Computed values

Within r2SCAN, a magnesium dopant on a scandium site in hexagonal ScOs2 (space group P63/mmc, no. 194) (substitution level 1/12) is found to have a length of lattice vector a of 5.173 Å, a c of 8.547 Å, a mean distance between the dopant and its 16 nearest neighbours of 3.062 Å and a change in average atomic volume of -0.238 %. Within SCAN, a neutral oxygen vacancy (3-fold site) in rhombohedral Sr3As2O8 (space group R-3m, no. 166) (52 atoms per supercell, pure elements as reference) (remark: doubtful: it includes the strain energy of another functional's geometry) is found to have a defect formation energy of 3.06 eV. trigonal zinc tin nitride(11-20) surface (space group P3m1, no. 156) (film thickness 5.1 Å) was studied in PBEsol, where its nearest-neighbor distance averaged over all atoms equals 1.967 Å, its extent of the slab's atomic coordinates along the surface normal equals 3.382 Å and its minimum interatomic distance equals 1.930 Å. A sheet of WMoS2Se2 (space group Cm) (2 layers) was studied in r²SCAN+D3(BJ), where its harmonic mean of the directional hole effective masses equals 1.206 m0. orthorhombic manganese phosphide (space group Pnma, no. 62) was studied in LDA, where its mean density of states in a window of roughly ±0.2 eV centred on EF equals 0.538 states/eV per atom, its DOS spin polarization near EF equals -43.46 % and its highest spin magnetic moment among all atomic sites equals 1.511 μ_B. When it is measured, the ordered moment is 1.29 μB (for Mn, roughly, in the ferromagnetic phase). Within r2SCAN, trigonal Cd3S2Te(11-20) surface (space group P-3m1, no. 164) (film thickness 8.0 Å) (remark: doubtful: it includes the strain energy of another functional's geometry) is found to have a specific surface energy of 0.45 J m-2. A slab cut parallel to the (001) plane of TiRuGe (about 12 Å thick, orientation given in the ordered crystal's axes, with tantalum in place of the outermost titanium) was studied in PBE, where its work function equals 3.63 eV. Within r2SCAN, Ga substituting for Si in Mg2GeSiO6 (space group R3) (1 in 4) is found to have a theoretical gap between the highest occupied and lowest unoccupied levels of 0.000 eV. Within PBEsol, the (11-20) surface of Cd2Zn3S5 (space group R3m) (5.9 Å film) is found to have an E_vac − E_CBM of 3.83 eV. Within HSE06@PBE, a 2D sheet of trigonal ordered SnTe0.25S0.75Se (space group P3m1, no. 156) (layer count 1) is found to have a theoretical energy gap of 1.34 eV. trigonal Mg2SnZn3S3Se3 (space group P31m, no. 157) was studied in PET-OMAD-S (machine-learned potential), where its V/N equals 23.6 Å³ per atom. Within LDA, tetragonal MoGeSi(110) surface (space group I4mm, no. 107) (film thickness 11.5 Å) is found to have a specific surface energy of 2.34 J m-2. Within PBEsol, trigonal ordered Cd0.5Hg0.5Te(11-20) surface (space group P3m1, no. 156) (film thickness 6.9 Å) is found to have an E_vac − E_CBM of 3.85 eV. A neutral beryllium vacancy in alpha-quartz beryllium fluoride (space group P3121, no. 152) (27-atom host supercell) was studied in PBEsol, where its theoretical largest gap near EF equals 6.933 eV and its theoretical gap between the highest occupied and lowest unoccupied levels equals 0.339 eV. trigonal Cu3In2GaS3Se3 (space group P31m, no. 157) was studied in PBE, where its mean density of states in a window of roughly ±0.4 eV centred on EF equals 0.238 states/eV per atom. A boron dopant on a carbon site (site 1 of 3) in trigonal Nb4RuAlC2 (space group P-3m1, no. 164) (25% B doping) was studied in LDA (remark: doubtful: the average over energy may be far from the value at the Fermi level itself, and can even change the other way), where its mean density of states in a window of roughly ±0.4 eV centred on EF equals 0.479 states/eV per atom. Within GFN1-xTB (tight binding), Al4SbAs2P (space group P-42m) is found to have a V/N of 22.4 Å³ per atom. Within r2SCAN, monoclinic ordered CdS0.6Se0.4 (space group Cm, no. 8) is found to have a length of lattice vector a of 7.327 Å, a cell parameter along the b axis of 4.230 Å and a c of 17.46 Å. Within LAK, orthorhombic K2AgTaS4(010) surface (space group Fddd, no. 70) (film thickness 10.1 Å) is found to have an E_vac − E_VBM of 5.31 eV. Within r2SCAN, a bismuth dopant on a tellurium site (site 3 of 4) in trigonal ordered W0.5Mo0.5Te2 (space group P-3m1, no. 164) (substitution level 1/24) (remark: doubtful: it includes the strain energy of another functional's geometry) is found to have a substitutional energy of 1.53 eV. cubic TaAg3(111) surface (space group Pm-3m, no. 221) (film thickness 9.6 Å) was studied in PBEsol, where its theoretical energy gap equals 0.00 eV. A cerium dopant on an indium site (site 3 of 3) in rhombohedral ordered In1.5Ga0.5O3 (space group R3, no. 146) (16.7% Ce doping) was studied in LAK (remark: doubtful: the moment doesn't fit the electron count, so bands are partly filled on this k-mesh), where its net spin magnetic moment per cell equals 0.738 μ_B and its highest spin magnetic moment among all atomic sites equals 0.787 μ_B. Within PBEsol, a neutral oxygen vacancy (next to 2 Mg and 4 Mn) in monoclinic Mg3Mn2O5 (space group C2/m, no. 12) (30-atom host supercell) (remark: not the ground state) is found to have a net spin magnetic moment per cell of 28.07 μ_B and a highest spin magnetic moment among all atomic sites of 4.348 μ_B. Within r²SCAN+D3(BJ), the (001) surface of Au2AgSn (space group Cmcm) (7.4 Å film) (remark: doubtful: it includes the strain energy of another functional's geometry) is found to have a specific surface energy of 0.90 J m-2. Within LDA, cubic Ba4ZrPb3O12 (space group Im-3m, no. 229) is found to have an electron effective mass m* of 0.24 m0. Within PBEsol, Bi substituting for Pb in PbGeSTe (space group R3m) (1 in 7) is found to have a length of lattice vector a of 4.155 Å, a c of 20.77 Å, a mean distance between the dopant and its 3 nearest neighbours of 2.794 Å and a change in average atomic volume of -0.365 %. A neutral sulfur interstitial in trigonal ordered MgS0.5Se0.375Te0.125 (space group P3m1, no. 156) (48 atoms per supercell, pure elements as reference) was studied in PBE, where its defect formation energy equals 0.90 eV. Within PBE+D3(BJ), hexagonal ordered GaTe0.5Se0.5 (space group P63mc, no. 186) is found to have a ΔHf of -0.41 eV/atom. Within PBE, a neutral Zn-on-Mg antisite (site 2 of 3) in Mg6CdZnO8 (space group P4/mmm) (32-atom cell) is found to have a mean radial displacement of the defect's first coordination shell (positive outward) of 0.031 Å and a largest displacement magnitude among host-lattice atoms of 0.039 Å. trigonal In8Ga4PNSb10 (space group P3m1, no. 156) was studied in PET-OMat-S (machine-learned potential), where its V/N equals 31.8 Å³ per atom. A neutral molybdenum interstitial in orthorhombic W2MoReS8 (space group Pmm2, no. 25) (24-atom host supercell) was studied in GFN1-xTB (tight binding), where its mean density of states in a window of roughly ±0.4 eV centred on EF equals 0.368 states/eV per atom. Within WC, a silver dopant on a platinum site in half-Heusler yttrium platinum bismuthide (substitution level 1/8) is found to have a theoretical gap between the highest occupied and lowest unoccupied levels of 0.000 eV.